Mn3ZnC (Pm-3m) (-2.4% biaxial strain in the (110) plane) was studied in hybrid DFT (HSE06), where its mean atomic volume equals 13.0 Å^3/atom.
Within hybrid DFT (HSE06), SeTe$_3$Zn$_4$ (I$\bar{4}$2m, #121) is found to have a mean atomic volume of 27.4 Å^3/atom.
Mo$_2$S$_5$TeW (P3m1, #156) ((0001) in-plane biaxial strain of +0.5%) was studied in HSE06+D3(BJ), where its mean atomic volume equals 17.6 Å^3/atom.
Experiment gives Si3N4 (P63/m) at ambient pressure a volume of 10.39 Å³/atom (200 K, diffraction). Within PET-MAD-S 1.6 (machine-learned potential), β-silicon nitride (pressure: 9 GPa) is found to have a mean atomic volume of 10.0 Å^3/atom.
Within DFT (LDA), Ga$_3$NSb$_2$ (F222, #22) is found to have a mean atomic volume of 21.3 Å^3/atom.
When PdF4 (Fdd2) is measured, the volume is 12.57 Å³/atom (diffraction). palladium tetrafluoride (Fdd2, #43) was studied in optB88-vdW, where its mean atomic volume equals 12.7 Å^3/atom.
Ga$_2$Ge$_3$La$_4$Si$_3$ (C2, #5) was studied in vdW-DF2, where its mean atomic volume equals 25.5 Å^3/atom.
ScTi5 (P-62m) was studied in DFT (r2SCAN), where its mean atomic volume equals 18.3 Å^3/atom.